crystal  symmetry  system  experiment  method  remark  result
ScGe2SbS5  P3m1  -  -  r2SCAN meta-GGA  doubtful: it includes the strain energy of another functional's geometry  ΔE_f -0.7 eV atom⁻¹
In6ClBr5  C2/m  -  -  r2SCAN meta-GGA  doubtful  conduction-band effective mass 0.20 mₑ
IrSi2  Fm-3m  ε_[001] = +1.2%, uniaxial  -  DFT (PBEsol)  -  wavenumber of the lowest-lying optical phonon at the Brillouin zone centre (negative if imaginary) 267.7 1/cm
CoFe  Cmmm  -  CoFe (Pm-3m): saturation moment per atom = 2.5 μB (0 K)  r2SCAN meta-GGA  -  net magnetization 2.3 μ_B/atom
orthorhombic cesium lead bromide  -  uniaxially strained by +2% along [100], zero transverse strain  unstrained CsPbBr3 (Pnma): hole mass = 0.26 m_e (angle-resolved photoelectron spectroscopy)  DFT (PBEsol)  -  hole effective mass (harmonic mean over directions) 1.482 mₑ; strain energy E_s 0.713 meV per atom; uniaxial stress σ (positive in tension) 0.339 GPa
AsI3  -  sheet  -  HSE06 hybrid DFT  -  calculated minimum direct band gap 3.011 eV
WMoN2  P3m1  uniaxially strained by +3.6% along [11-20], zero transverse strain  -  DFT (PBEsol)  -  calculated band-gap energy 0.0 eV
HfZr3O8  Amm2  -3% biaxial strain in the (001) plane, other dimensions held  -  HSE06@PBE  -  calculated band-gap energy 6.3 eV
InSe (indium monoselenide)  -  two-dimensional structure, uniaxially strained in-plane by -1.6%, normal to a shortest lattice vector  -  DFT (PBEsol)  -  calculated band-gap energy 1.8 eV
Mg2GaAl3O8  Cm  ε_[010] = -2.4%, uniaxial  -  DFT (PBEsol)  -  strain energy E_s 3.135 meV per atom; uniaxial stress σ (positive in tension) -4.058 GPa
lonsdaleite (carbon)  -  +0.8% (0001) biaxial strain  -  DFT (PBE)  -  lattice strain perpendicular to the (0001) planes -0.017 %
La3Y3TaNbSe14  P1  -  -  MACE-MPA-0 (machine-learned potential)  -  wavenumber of the lowest-lying optical phonon at the Brillouin zone centre (negative if imaginary) 30.59 1/cm